DFT results

| formula | space group | case | measured | method | volume [Å³ per atom] |
|---|---|---|---|---|---|
| stannite Cu2ZnSiS4 | I-42m | no spin | Cu2ZnSiS4 (Pmn21): volume 18.26 Å³/atom (296 K, diffraction) | r²SCAN | 18 |
| lithium cadmium tin selenide (Li$_{2}$CdSnSe$_{4}$) | Pna2$_{1}$, orthorhombic | - | volume 25.80 Å³/atom (293 K, diffraction) | r²SCAN+rVV10 | 26 |